DFT results

Q: What does EAM (force field) give for Cu3Mg2Ni (space group R-3m) (remark: without LO-TO splitting)?
A: The ω_max(Γ) is 290 cm^-1.

Q: What does DFT (LDA) give for N (space group P63/mmc) (+1.5% strain applied along the [11-20] axis) (remark: without LO-TO splitting)?
A: The ω_max(Γ) is 2290 cm^-1.
In the lab, unstrained N2 (Pa-3) shows a highest zone-centre phonon of 2328 cm⁻¹ (Raman).

Task: estimate the SevenNet-0 (machine-learned potential) result for CdLi2O4Pb (space group I-42m) (remark: doubtful: it relaxed to a cell whose proportions differ from the given one's by over 8%; without LO-TO splitting).
Answer: ω_max(Γ) 511 cm^-1

Q: What does MACE-MPA-0+D3(BJ) (machine-learned potential) give for Bi2Cu2O2SSe (space group P4mm) (-1.2% strain applied along the [001] axis) (remark: without LO-TO splitting)?
A: The ω_max(Γ) is 413 cm^-1.

Q: What does DFT-r2SCAN give for Br3ClCs2Hg (space group Immm) (ε_biax = -0.5% in the (100) plane) (remark: without LO-TO splitting)?
A: The ω_max(Γ) is 174 cm^-1.

Q: What does r²SCAN+D3(BJ) give for Ge2STe3 (space group Cm) (+1.6% (001) biaxial strain, out-of-plane dimension fixed) (remark: doubtful: a control may not isolate what it is meant to, or may not be quite as described; without LO-TO splitting)?
A: The ω_max(Γ) is 379 cm^-1.

Task: estimate the PET-MAD-S 1.6 (machine-learned potential) result for AuSb2Sn (space group Cmmm) (remark: without LO-TO splitting).
Answer: ω_max(Γ) 133 cm^-1

Q: What does PET-OMAD-S (machine-learned potential) give for Cd4S5Zn (space group I-4m2) (remark: without LO-TO splitting)?
A: The ω_max(Γ) is 301 cm^-1.

Q: What does DFT-HSE06 give for Cr2Zn (space group I4/mmm) (remark: not the ground state; doubtful; without LO-TO splitting)?
A: The ω_max(Γ) is 335 cm^-1.

Task: estimate the DFT-r2SCAN result for PbSnSSe (space group R3m) (at 3 GPa) (remark: without LO-TO splitting).
Answer: ω_max(Γ) 197 cm^-1

Q: What does DFT-HSE06 give for Nb5Ta (space group C2/m) (remark: without LO-TO splitting)?
A: The ω_max(Γ) is 189 cm^-1.

Task: estimate the DFT-PBEsol result for cubic GaN (strained +4.5% in shear between [110] and [001]) (remark: without LO-TO splitting).
Answer: ω_max(Γ) 547 cm^-1
In the lab, unstrained GaN (F-43m) shows a highest zone-centre phonon of 552 cm⁻¹.

Task: estimate the DFT-r2SCAN result for AlIn2N4Sc (space group Cmmm) (external pressure of 6 GPa) (remark: without LO-TO splitting).
Answer: ω_max(Γ) 694 cm^-1

Task: estimate the PET-MAD-S 1.6 (machine-learned potential) result for Na3TaS4 (space group P-43m) (remark: without LO-TO splitting).
Answer: ω_max(Γ) 420 cm^-1

Task: estimate the PET-OMAD-S (machine-learned potential) result for AlSc6Sn (space group P4/mmm) (remark: without LO-TO splitting).
Answer: ω_max(Γ) 250 cm^-1

Task: estimate the SevenNet-l3i5 (machine-learned potential) result for Ga3InP2Sb2 (space group Pm) (remark: without LO-TO splitting).
Answer: ω_max(Γ) 306 cm^-1

Q: What does PBEsol+D3 give for Zn3CdSe4 (space group Amm2) (remark: without LO-TO splitting)?
A: The ω_max(Γ) is 250 cm^-1.

Task: estimate the DFT-r2SCAN result for GePt2 (space group P63/mmc) (remark: without LO-TO splitting).
Answer: ω_max(Γ) 255 cm^-1

Q: What does DFT-r2SCAN give for CdSeTeZn (space group P3m1) (ε_biax = -1.5% in the (0001) plane) (remark: without LO-TO splitting)?
A: The ω_max(Γ) is 224 cm^-1.

Task: estimate the BEEF-vdW result for KLaO6Si2 (space group Fm-3m) (remark: without LO-TO splitting).
Answer: ω_max(Γ) 775 cm^-1

Q: What does PET-OMat-S (machine-learned potential) give for PtNiSi4 (space group R-3m) (remark: without LO-TO splitting)?
A: The ω_max(Γ) is 361 cm^-1.

Task: estimate the DFT-HSE06 result for KNa2P (space group Pmmn) (ε_biax = +1.5% in the (001) plane) (remark: without LO-TO splitting).
Answer: ω_max(Γ) 231 cm^-1

Q: What does DFT-r2SCAN give for Cu2GeO4 (space group Fddd) (remark: without LO-TO splitting)?
A: The ω_max(Γ) is 779 cm^-1.

Q: What does DFT-PBEsol give for Br4K2NaRb (space group P2/m) (remark: without LO-TO splitting)?
A: The ω_max(Γ) is 146 cm^-1.

Task: estimate the MACE-MPA-0 (machine-learned potential) result for OS7Ti4 (space group P1) (remark: doubtful; without LO-TO splitting).
Answer: ω_max(Γ) 677 cm^-1

Q: What does DFT-r2SCAN give for Ga4In3Sb7 (space group R3m) (remark: without LO-TO splitting)?
A: The ω_max(Γ) is 215 cm^-1.

Q: What does DFT-PBEsol give for As4Ga5P (space group I-4m2) (+1.6% (001) biaxial strain, out-of-plane dimension fixed) (remark: without LO-TO splitting)?
A: The ω_max(Γ) is 336 cm^-1.

Q: What does Stillinger-Weber (force field) give for Hg2Se3TeZn2 (space group Cm) (ε_biax = +1.2% in the (001) plane) (remark: without LO-TO splitting)?
A: The ω_max(Γ) is 301 cm^-1.

Task: estimate the DFT-PBEsol result for Ag2GeO3 (space group Cc) (remark: without LO-TO splitting).
Answer: ω_max(Γ) 784 cm^-1

Q: What does rev-vdW-DF2 give for AuCuRb2Se2 (space group C2/m) (remark: without LO-TO splitting)?
A: The ω_max(Γ) is 299 cm^-1.

Task: estimate the r²SCAN+rVV10 result for Pb2S3Tl2 (space group C2/m) (ε_biax = -1% in the (001) plane) (remark: without LO-TO splitting).
Answer: ω_max(Γ) 253 cm^-1

Task: estimate the DFT-PBEsol result for Ca3O9W2 (space group R-3m) (remark: without LO-TO splitting).
Answer: ω_max(Γ) 922 cm^-1